Calculated properties

Compound	Symmetry	Case	Method	Result	expt.
RuOF	Pmn21	transition: Néel	r2SCAN linear response	mean-field Néel temperature T_N from linear-response theory 79 K; Weiss temperature from linear-response exchange parameters -36 K; linear-response magnon bandwidth W 97 meV; spin-wave velocity (linear response) 38.9 km/s	-
MnAs2O6	P-31m	-	PBEsol+DMFT at 600 K, paramagnetic	largest instantaneous local magnetic moment along one axis from DMFT 4.89 μ_B; largest long-lived local moment along one axis in paramagnetic DMFT 4.9 μ_B; DMFT band gap in the paramagnetic phase 3.3 eV	-
CsLi3Zn2Se4	P-3m1	-	r2SCAN	average volume per atom 22.6 Å3/atom	-
brannerite-type cadmium metavanadate	C2/m	-	r2SCAN+rVV10	volumetric mass density 4.89 g/cm3; decomposition energy ΔEd (compound minus competing phases) -25 meV per atom; cohesive energy 5.49 eV per atom	density = 4.28 g/cm³
ScSiBO5	C2/c	-	r2SCAN	average volume per atom 8.4 Å3/atom	-
BaAl2ThO6	P4/mmm	-	r2SCAN	average volume per atom 11.2 Å3/atom	-
VO	P63/mmc	-	r2SCAN	volumetric mass density 5.74 g/cm3; cohesive energy 5.97 eV per atom	VO (Fm-3m): cohesive energy = 1195 kJ/mol (heats of formation); VO (cubic, defect NaCl type, Fm-3m): density = 5.76 g/cm³
KNaC2	Pnma	-	r2SCAN	average volume per atom 19.1 Å3/atom	-
BaMgZn4P4	P-3m1	-	r2SCAN	rigidity modulus 40 GPa; E-modulus 102 GPa	-
CsV2HS2	P4/mmm	-	r2SCAN+rVV10	theoretical direct band gap 0.84 eV	-
LiZn2BO4	I-42m	-	r2SCAN	average volume per atom 9.5 Å3/atom	-
manganese(IV) oxide	P2/m	compare: structure	LDA	volume in the local-density approximation 9.52 Å3/atom; E_form calculated within the LDA -1.861 eV per atom; largest atomic magnetic moment in the local density approximation 2.41 μ_B	MnO2 (P42/mnm): volume = 9.26 Å³/atom (diffraction); MnO2 (pyrolusite, β, P42/mnm): formation enthalpy = -520.03 kJ/mol
Fe3(HPO4)2(OH)5·2H2O	P1	-	r2SCAN+U+rVV10	stabilisation energy of spiral magnetic order with respect to the lowest-energy collinear order 2.2 meV per magnetic atom	-
RbVN2	I-42d	-	PBE	average volume per atom 17.6 Å3/atom	-
manganese(II) pyrovanadate	Fdd2	-	r2SCAN	formation enthalpy -2.40 eV per atom	-
Ag3GdCl6	R-3	-	PBE	magnetic moment per atom 0.70 μ_B/atom	-
MnRhIr2	P4/mmm	-	PBE	average volume per atom 13.8 Å3/atom	-
Li3BO3	R3c	-	r2SCAN	volumetric mass density 2.31 g/cm3; cohesive energy 5.17 eV per atom	-
NaBC2O6	I-42d	-	HSE06	theoretical direct band gap 6.69 eV	-
BaP2	P21/c	-	r2SCAN+rVV10	average volume per atom 26.6 Å3/atom	-
K3(B2H7)(B12H12)	P1	no spin	r2SCAN	theoretical direct band gap 5.69 eV	-
Rh2NbIn	Fm-3m	-	r2SCAN	maximum local magnetic moment 0.40 μ_B; magnetisation μ0M 0.20 T; Fermi-level spin polarization magnitude 10 %; energy by which FM order is favored over the best competing order 6 meV per magnetic atom	-
GdRhO3	Pnma	-	r2SCAN	volumetric mass density 8.76 g/cm3; decomposition energy ΔEd (compound minus competing phases) -57 meV per atom; cohesive energy 5.98 eV per atom	-
AuTaS2	P63/mmc	-	r2SCAN	formation enthalpy -0.90 eV per atom	-
SrMgAu2	Fm-3m	-	PBE	formation enthalpy -0.58 eV per atom	-
BiInS3	Pnma	-	r2SCAN+rVV10	theoretical direct band gap 1.85 eV	BiInS3 (Pnma): band gap = 1.3 eV (film, 500 nm, optical absorption)
NdPtSb	P63mc	-	PBE	volumetric mass density 10.39 g/cm3; density of states at the Fermi energy 0.28 per eV per atom	-
NbO2I	Pnma	-	r2SCAN	average volume per atom 20.0 Å3/atom	-
Cs2ThBr6	Fm-3m	-	an optimally tuned hybrid (PBE-based, with a spin-orbit correction)	theoretical difference between the minimum direct gap and the fundamental gap with the optimally tuned hybrid functional 0.00 eV	-
BaCaFeN2	C2/m	-	r2SCAN	formation enthalpy -0.76 eV per atom	-
TiIrCu	I4mm	-	PBE	average volume per atom 14.2 Å3/atom	-
CoNi2Be5	P4/mmm	-	PBE	volumetric mass density 5.34 g/cm3; decomposition energy ΔEd (compound minus competing phases) 10 meV per atom; cohesive energy 4.50 eV per atom; density of states at the Fermi energy 0.35 per eV per atom	-